DFT results

Q: What does MACE-MPA-0 (machine-learned potential) give for the FeB-type HfSi(100) surface (thickness t = 10.2 Å)?
A: The surface formation energy is 2.28 J m-2.

Task: estimate the DFT (LDA) result for a neutral molybdenum vacancy in MoVTe4 (space group P-6m2) (24-atom simulation cell, with respect to the elemental phases) (remark: doubtful: it includes the strain energy of another functional's geometry).
Answer: ΔE_f 3.00 eV

Q: What does DFT-PBE give for the HfTi2N3(10-10) surface (space group P-3m1) (thickness t = 10.7 Å)?
A: The WF is 4.07 eV.

Q: What does DFT-r2SCAN give for the RuB2(100) surface (space group Pmmn) (thickness t = 5.7 Å)?
A: The WF is 5.07 eV.

Task: estimate the PET-OMat-S+D3(BJ) (machine-learned potential) result for CuGaI4 (space group C2/m).
Answer: lowest zone-centre optic mode frequency (negative when imaginary) 34.06 cm⁻¹

Q: What does DFT-PBEsol give for the Rh(311) surface (space group Fm-3m) (thickness t = 11.4 Å)?
A: The theoretical electronic band gap is 0.00 eV.
Experimentally, bulk Rh (Fm-3m) has a band gap of 0 eV (a metal, no gap).

Q: What does DFT-PBEsol give for ordered InP0.6Sb0.4 (space group I-4m2)?
A: The lattice constant a is 4.339 Å, the unit cell dimension c is 30.63 Å, the calculated density is 5.244 g/cm3, the average nearest-neighbour interatomic distance is 2.621 Å and the min. internuclear distance is 2.581 Å.

Q: What does DFT-r2SCAN give for the L12 Pt3Mn(111) surface (space group Pm-3m) (thickness t = 4.5 Å)?
A: The surface formation energy is 1.77 J m-2.

Task: estimate the PBE+D3(BJ) result for a two-dimensional structure of ordered W0.5Mo0.5S2 (space group Cm) (2 monolayers).
Answer: average nearest-neighbour interatomic distance 2.403 Å, vertical height h between the lowest and highest atoms 9.187 Å and average spacing between neighboring layers 6.046 Å

Q: What does DFT-PBE give for Sn2Ge3Si3 (space group Cm)?
A: The compression modulus is 57 GPa.

Task: estimate the PET-OMat-S (machine-learned potential) result for a neutral sulfur vacancy (next to 1 Cd and 3 Zn) in ordered Cd0.4Zn0.6S0.8Se0.2 (space group Cm) (30-atom simulation cell, with respect to the elemental phases).
Answer: ΔE_f 2.99 eV

Task: estimate the DFT-r2SCAN result for cubic CdS (space group F-43m).
Answer: m_e* 0.15 m_e
In experiments on CdS (hexagonal, P63mc), the electron mass is 0.21 m_e.

Q: What does DFT-r2SCAN give for Au substituting for Zn (site 1 of 2) in CdZn2Te3 (space group P3m1) (1 in 8)?
A: The lattice constant a is 4.411 Å, the unit cell dimension c is 10.96 Å, the ⟨d⟩ from the doped site to its 4 NNs is 2.724 Å and the relative variation of the volume per atom is 0.186 %.

Q: What does HSE06@PBE give for magnesium incorporated on the cadmium sublattice (site 1 of 2) in Cd2ZnS3 (space group P3m1) (1 of 8 replaced)?
A: The theoretical largest gap near E_F is 2.269 eV and the theoretical ε(lowest unoccupied) − ε(highest occupied) is 2.269 eV.

Q: What does LAK give for PbSi5Ge6 (space group P3m1)?
A: The density of states within about 0.4 eV of the Fermi energy is 0.109 states/eV per atom.

Q: What does PET-OMat-S (machine-learned potential) give for Fe2GaN3 (space group Imm2)?
A: The cell volume per atom is 10.4 Å³/atom.

Task: estimate the DFT (LDA) result for the ScMnAu4(010) surface (space group C2/m) (thickness t = 7.2 Å).
Answer: magnetic moment per atom 0.71 μ_B/atom

Q: What does SCAN give for Cs4Bi3Cl3 (space group Cm) (remark: doubtful: it includes the strain energy of another functional's geometry)?
A: The E_f is -1.17 eV/atom.

Task: estimate the DFT-PBEsol result for InScO3 (space group C2/m).
Answer: E_f -2.58 eV/atom

Task: estimate the DFT-r2SCAN result for SnGeSb2SeTe4 (space group Cm).
Answer: average distance between Ge and its 6 nearest neighbours 3.052 Å and average distance between Sn and its 6 nearest neighbours 3.113 Å

Q: What does PET-OMAD-S (machine-learned potential) give for PbSnTe2 (space group P4/mmm)?
A: The E_f is -0.33 eV/atom.

Task: estimate the DFT-PBEsol result for the (001) surface of Si2C (space group Fd-3m) (8.1 Å film).
Answer: surface formation energy 0.94 J m-2

Q: What does DFT-PBE give for a neutral Cu vacancy in AuCuSnBi (space group P3m1) (36-atom cell)?
A: The density of states within about 0.4 eV of the Fermi energy is 0.416 states/eV per atom.

Task: estimate the DFT-PBEsol result for a two-dimensional structure of ordered Sn0.5Ge0.5S.
Answer: electron affinity χ 3.16 eV

Task: estimate the SevenNet-l3i5+D3(BJ) (machine-learned potential) result for Rb3B2Ta3O12 (space group P-62m).
Answer: E_f -2.66 eV/atom

Q: What does DFT-PBEsol give for the ordered In0.25Ga0.75P(010) surface (space group Cm) (thickness t = 3.9 Å)?
A: The ionization energy is 5.54 eV.

Task: estimate the HSE06@PBE result for the ordered Ga0.2Al0.8P(100) surface (space group Imm2) (thickness t = 3.9 Å).
Answer: ionization energy 6.45 eV

Q: What does optB88-vdW give for CdSnO3 (space group C2/m)?
A: The theoretical largest gap near E_F is 0.558 eV and the theoretical ε(lowest unoccupied) − ε(highest occupied) is 0.558 eV.
In the lab, CdSnO3 (Pnma) shows an optical gap of 3.0 eV (at an unstated temperature).

Task: estimate the PBE+D3 result for the ordered In0.8Ga0.2P0.6As0.4(11-20) surface (space group R3m) (thickness t = 8.3 Å).
Answer: electron affinity χ 3.91 eV

Task: estimate the HSE06@PBE result for the M'-YTaO4(010) surface (thickness t = 5.5 Å).
Answer: theoretical minimum direct band gap 6.574 eV
As measured, bulk YTaO4 (C2/c) has a band gap of 5.0 eV (transmittance).

Q: What does PBEsol+U give for the (001) surface of CuZn2As2O8 (space group P-1) (18.8 Å film)?
A: The highest spin magnetic moment among all atomic sites is 0.677 Bohr magnetons.

Q: What does DFT-PBEsol give for phosphorus incorporated on the carbon sublattice (site 2 of 3) in SnGe2C3 (space group Cc) (1 of 18 replaced) (remark: doubtful)?
A: The ΔE_sub is 1.09 eV.